crystal & space group & case & experimental value & theory & remark & result \\
\hline
NiCuAl$_{2}$ & No. 156 & - & - & EAM (force field) & doubtful: it relaxed to a cell whose proportions differ from the given one's by over 8% & volume 14 Å³/atom \\
CuHgCl4 & P-4m2 & - & - & PBE+D3 & doubtful: it includes the strain energy of another functional's geometry & formation energy -0.5 eV/atom \\
HfSi$_{2}$ & No. 225 & - & - & DFT (PBEsol) & - & formation energy 0.2 eV/atom \\
ordered Sc$_{0.6}$Al$_{0.4}$N & No. 12 & -3% biaxial strain in the (100) plane & - & DFT (PBEsol) & doubtful: the gap is so narrow that the bands may be inverted & mean electron effective mass 0.27 m_e \\
ordered Zr$_{0.5}$Hf$_{0.5}$N & No. 123 & on the lattice of ZrTiN2 & - & MACE-MPA-0 (machine-learned potential) & - & bulk modulus 397 GPa \\
TaVMoSi$_{6}$ & No. 3 & -1.2% biaxial strain in the (001) plane & - & DFT (PBE) & - & lattice constant a 4.621 Å; lattice constant b 6.419 Å; lattice constant c 4.694 Å; density 6.771 g/cm³; mean distance to the nearest neighbour 2.498 Å; shortest distance from Si to its first shell of neighbours 2.476 Å \\
MoTe$_{2}$ & - & two-dimensional (2D) nanosheet & - & PET-MAD-S 1.6 (machine-learned potential) & - & mean in-plane Young's modulus of the sheet 85.90 N/m \\
LaMnFeGe2 & I-4m2 & +1.5% uniaxial strain along [110] & - & DFT (PBE) & doubtful & net magnetic moment 0.4 μB/atom \\
HfMoN$_{2}$ & No. 187 & - & - & SCAN & - & formation energy -1.0 eV/atom \\
NaLiSO & P3m1 & - & - & LAK & - & volume 16 Å³/atom \\
Ag$_{3}$AuCl$_{4}$ & No. 215 & - & - & optB88-vdW & without LO-TO splitting & highest zone-center phonon frequency 205 cm-1 \\
sphalerite (ZnS) & - & -1% uniaxial strain along [111] & unstrained ZnS (F-43m): band gap 3.7 eV (295 K, optical transmission) & HSE06@PBE & - & calculated smallest direct gap 3.374 eV \\